DFT results

crystal & symmetry & system & method & result & lab value \\
\hline
Ba2ZrSnO6 & Fm-3m & - & r2SCAN & V/N 14.5 Å^3/atom & - \\
(11-20) rhombohedral CoPt surface & #166 & film thickness 9.3 Å & PBEsol & WF 4.64 eV & - \\
rhombohedral MgZnO$_2$ & #160 & +3% biaxial epitaxial strain on (0001), i.e. {111} referred to the cubic parent cell & r2SCAN & calculated widest band gap in the vicinity of the Fermi level 2.031 eV; calculated ε(lowest unoccupied) − ε(highest occupied) 2.031 eV & MgZnO2 (alloy, P63mc): band gap 4.5 eV (film) \\
diamond-cubic Ge & - & - & r2SCAN & calculated minimum direct band gap 0.603 eV & - \\
(100) orthorhombic In$_2$AlN$_3$ surface & #36 & film thickness 5.1 Å & PBEsol & electron affinity (EA) 4.50 eV & - \\
(010) orthorhombic BaH$_2$ surface & - & film thickness 4.1 Å & PBEsol & ionization potential (IP) 4.14 eV & - \\
chalcopyrite LiInTe$_2$ & #122 & neutral point defect $\mathrm{V_{Te}}$, supercell of 32 atoms & PBE & mean radial displacement of the defect's first coordination shell (positive outward) 0.026 angstrom; largest displacement of a host atom 0.755 angstrom & - \\
Bi3As5 & R3m & - & r2SCAN+D3(BJ) & V/N 26.7 Å^3/atom & - \\